DFT results

Within DFT (r2SCAN), a (201̄)-oriented surface of Fe₃Sn₄ intermetallic [C2/m] is found to have a workfunction of 4.29 eV.
the TiSi2-type TiGe₂(101) surface was studied in DFT (r2SCAN), where its workfunction equals 4.31 eV.
A (111)-oriented surface of Zr₄MnCu intermetallic [I422] was studied in DFT (r2SCAN), where its workfunction equals 3.61 eV.
A (210)-oriented surface of Hf₅Te₄ (hafnium telluride) [I4/m] was studied in r2SCAN+rVV10, where its workfunction equals 3.45 eV.
The (30-31) surface of kagome FeSn [P6/mmm] was studied in DFT (r2SCAN), where its workfunction equals 4.29 eV. In experiments on FeSn (hexagonal kagome (alternating Fe3Sn and Sn2 layers), P6/mmm), the work function is 4.1 eV (film, (0001) face, secondary electron cut-off photoemission).
A (001)-oriented surface of Ni₃B (nickel boride) [Pnma] (nonmagnetic calculation) was studied in DFT (r2SCAN), where its workfunction equals 5.06 eV.
Within DFT (r2SCAN), the FeSiB(111̄) surface [C2/m] is found to have a workfunction of 4.94 eV.
The (110) surface of BaCuSn2 [Cmcm] was studied in DFT (r2SCAN), where its workfunction equals 2.73 eV.